Experimentally, CdSe (P63mc) has a shear modulus of 15.3 GPa, a Young's modulus of 50 GPa, a C11 of 74.6 GPa, a C12 of 46.09 GPa (single crystal, 298 K) and a C13 of 39.3 GPa (hexagonal, point group 6mm, single crystal). PBE+D3 gives wurtzite CdSe (space group P63mc, #186) a shear modulus (Hill average) of 13.40 GPa, a Young's modulus (Hill average) of 36.92 GPa, an elastic constant C11 of 69.14 GPa, an elastic constant C12 of 44.08 GPa and an elastic constant C13 of 37.05 GPa.

As measured, CuInSe2 (I-42d) at ambient pressure has a shear modulus of 21.81 GPa (polycrystal, 295 K, from pulse-echo speeds of sound) and a Young's modulus of 58.94 GPa (polycrystal, 295 K, from pulse-echo speeds of sound). DFT-LDA gives CuAu-ordered CuInSe2 (at 2 GPa) (remark: doubtful: the k-mesh, or the interpolation on it, may be too coarse) a shear modulus (Hill average) of 21.84 GPa, a Young's modulus (Hill average) of 59.94 GPa, an elastic constant C11 of 115.2 GPa, an elastic constant C12 of 50.99 GPa, an elastic constant C13 of 68.62 GPa and an elastic constant C33 of 96.57 GPa.

PET-OMat-S (machine-learned potential) predicts that orthorhombic TiTaMo (space group Imma, #74) has a shear modulus (Hill average) of 67.06 GPa, a Young's modulus (Hill average) of 180.7 GPa, a Poisson's ratio (Hill average) of 0.347, a longitudinal speed of sound in a polycrystal of 5.203 km/s, a transverse speed of sound in a polycrystal of 2.518 km/s and an elastic Debye temperature of 327.7 K.

MACE-MPA-0 (machine-learned potential) gives rhombohedral In4GaAl2Sb7 (space group R3m, #160) a shear modulus (Hill average) of 19.84 GPa, a Young's modulus (Hill average) of 51.70 GPa, an elastic constant C11 of 75.03 GPa, an elastic constant C12 of 29.76 GPa, an elastic constant C13 of 24.97 GPa and an elastic constant C33 of 83.71 GPa.

SevenNet-0 (machine-learned potential) predicts that monoclinic BaTiO2S (space group Pm, #6) has a shear modulus (Hill average) of 27.85 GPa, a Young's modulus (Hill average) of 72.93 GPa, a Poisson's ratio (Hill average) of 0.309, a longitudinal speed of sound in a polycrystal of 4.726 km/s, a transverse speed of sound in a polycrystal of 2.484 km/s and an elastic Debye temperature of 313.6 K.

GFN1-xTB (tight binding) predicts that rhombohedral PtCo3Si4 (space group R3, #146) has a shear modulus (Hill average) of 49.86 GPa, a Young's modulus (Hill average) of 134.3 GPa, an elastic constant C11 of 221.9 GPa, an elastic constant C12 of 124.0 GPa, an elastic constant C13 of 110.4 GPa and an elastic constant C33 of 186.5 GPa.

PET-OMat-S (machine-learned potential) predicts that Pt3IrAl4 (space group R3) has a shear modulus (Hill average) of 74.90 GPa, a Young's modulus (Hill average) of 198.6 GPa, an elastic constant C11 of 289.2 GPa, an elastic constant C12 of 140.5 GPa, an elastic constant C13 of 140.7 GPa and an elastic constant C33 of 287.8 GPa.

SevenNet-l3i5 (machine-learned potential) gives monoclinic InAlGa2O6 (space group Cm, #8) (remark: doubtful: the cell is unstable against strain in DFT) a shear modulus (Hill average) of 47.65 GPa, a Young's modulus (Hill average) of 123.0 GPa, a Poisson's ratio (Hill average) of 0.290, a longitudinal speed of sound in a polycrystal of 5.501 km/s, a transverse speed of sound in a polycrystal of 2.991 km/s and an elastic Debye temperature of 436.9 K.

SevenNet-l3i5 (machine-learned potential) gives orthorhombic Co2Ni3Si10 (space group Immm, #71) a shear modulus (Hill average) of 31.56 GPa, a Young's modulus (Hill average) of 89.32 GPa, a Poisson's ratio (Hill average) of 0.415, a longitudinal speed of sound in a polycrystal of 6.665 km/s, a transverse speed of sound in a polycrystal of 2.542 km/s and an elastic Debye temperature of 364.9 K.

MACE-MPA-0 (machine-learned potential) predicts that tetragonal Fe2CoMn (space group P4/mmm, #123) has a shear modulus (Hill average) of 56.61 GPa, a Young's modulus (Hill average) of 145.5 GPa, an elastic constant C11 of 240.2 GPa, an elastic constant C12 of -9.32 GPa, an elastic constant C13 of 95.71 GPa and an elastic constant C33 of 183.5 GPa.

When BN (P63/mmc) is measured, the Young's modulus is 84 GPa (hexagonal, ceramic, hot-pressed, parallel direction) and the Poisson's ratio is 0.23 (hexagonal). When BN (cubic, F-43m) is measured, the shear modulus is 409 GPa. rVV10 predicts that hexagonal BN (space group P63/mmc, #194) has a shear modulus (Hill average) of 89.92 GPa, a Young's modulus (Hill average) of 220.6 GPa, an energy relative to the R3m structure of 2.08 meV/atom and a Poisson's ratio (Hill average) of 0.227.

GGA-PBE predicts that trigonal BaCd2Sb2 (space group P-3m1, #164) has a shear modulus (Hill average) of 15.82 GPa, a Young's modulus (Hill average) of 41.26 GPa, an elastic constant C11 of 65.56 GPa, an elastic constant C12 of 21.83 GPa, an elastic constant C13 of 20.98 GPa and an elastic constant C33 of 57.43 GPa.

Experiment gives Fe3Si (Fm-3m) a shear modulus of 88 GPa (experimental value quoted from Rausch and Kayser) and a Young's modulus of 228 GPa (experimental value quoted from Rausch and Kayser). MACE-MPA-0 (machine-learned potential) gives cubic Fe3Si (space group Pm-3m, #221) a shear modulus (Hill average) of 57.97 GPa, a Young's modulus (Hill average) of 156.4 GPa, an elastic constant C11 of 189.5 GPa, an elastic constant C12 of 164.1 GPa, an elastic constant C44 of 138.2 GPa and a Poisson's ratio (Hill average) of 0.349.

MACE-MPA-0+D3(BJ) (machine-learned potential) predicts that trigonal CdAl2SnO6 (space group P-3m1, #164) has a shear modulus (Hill average) of 50.58 GPa, a Young's modulus (Hill average) of 133.0 GPa, an elastic constant C11 of 254.4 GPa, an elastic constant C12 of 118.1 GPa, an elastic constant C13 of 105.0 GPa and an elastic constant C33 of 99.10 GPa.

r²SCAN predicts that cubic AlIn3N4 (space group Pm-3m, #221) (on the lattice of ScIn3N4) has a shear modulus (Hill average) of 97.66 GPa, a Young's modulus (Hill average) of 242.3 GPa, an elastic constant C11 of 226.5 GPa, an elastic constant C12 of 120.0 GPa and an elastic constant C44 of 146.5 GPa.

PET-OMat-S (machine-learned potential) gives Sn3Ge4Se7 (space group C2/m) a shear modulus (Hill average) of 28.79 GPa, a Young's modulus (Hill average) of 70.73 GPa, a Poisson's ratio (Hill average) of 0.228, a longitudinal speed of sound in a polycrystal of 3.787 km/s, a transverse speed of sound in a polycrystal of 2.247 km/s and an elastic Debye temperature of 253.6 K.

SevenNet-l3i5 (machine-learned potential) gives trigonal PbAl2ZrO6 (space group P-3m1, #164) a shear modulus (Hill average) of 49.10 GPa, a Young's modulus (Hill average) of 132.2 GPa, an elastic constant C11 of 168.5 GPa, an elastic constant C12 of 108.1 GPa, an elastic constant C13 of 125.4 GPa and an elastic constant C33 of 284.5 GPa.

GGA-PBEsol gives VSiO4 (space group I41md) a shear modulus (Hill average) of 147.6 GPa, a Young's modulus (Hill average) of 375.3 GPa, an elastic constant C11 of 523.5 GPa, an elastic constant C12 of 63.87 GPa, an elastic constant C13 of 197.2 GPa and an elastic constant C33 of 525.4 GPa.

GGA-PBEsol predicts that Hg4SSe2Te (space group P3m1) has a shear modulus (Hill average) of 13.39 GPa, a Young's modulus (Hill average) of 36.84 GPa, an elastic constant C11 of 67.53 GPa, an elastic constant C12 of 43.34 GPa, an elastic constant C13 of 35.14 GPa and an elastic constant C33 of 81.66 GPa.

GGA-PBE predicts that rocksalt LaAs (space group Fm-3m, #225) has a shear modulus (Hill average) of 40.03 GPa, a Young's modulus (Hill average) of 99.78 GPa, an elastic constant C11 of 150.5 GPa, an elastic constant C12 of 23.06 GPa, an elastic constant C44 of 29.05 GPa and a Poisson's ratio (Hill average) of 0.246.

MACE-MPA-0 (machine-learned potential) gives trigonal RuNiCo (space group P3m1, #156) a shear modulus (Hill average) of 124.5 GPa, a Young's modulus (Hill average) of 315.9 GPa, an elastic constant C11 of 435.1 GPa, an elastic constant C12 of 163.2 GPa, an elastic constant C13 of 117.4 GPa and an elastic constant C33 of 394.6 GPa.

GGA-PBE predicts that rhombohedral SnCSi6 (space group R3m, #160) has a shear modulus (Hill average) of 56.50 GPa, a Young's modulus (Hill average) of 140.7 GPa, an elastic constant C11 of 173.2 GPa, an elastic constant C12 of 56.02 GPa, an elastic constant C13 of 47.25 GPa and an elastic constant C33 of 180.5 GPa.

SevenNet-l3i5 (machine-learned potential) gives cubic BaSrNb2O6 (space group Fm-3m, #225) a shear modulus (Hill average) of 74.18 GPa, a Young's modulus (Hill average) of 194.2 GPa, a Poisson's ratio (Hill average) of 0.309, a longitudinal speed of sound in a polycrystal of 6.685 km/s, a transverse speed of sound in a polycrystal of 3.517 km/s and an elastic Debye temperature of 485.4 K.

PET-OMat-S (machine-learned potential) gives orthorhombic CdZn2Te3 (space group C222, #21) a shear modulus (Hill average) of 21.52 GPa, a Young's modulus (Hill average) of 55.39 GPa, a Poisson's ratio (Hill average) of 0.287, a longitudinal speed of sound in a polycrystal of 3.438 km/s, a transverse speed of sound in a polycrystal of 1.878 km/s and an elastic Debye temperature of 204.4 K.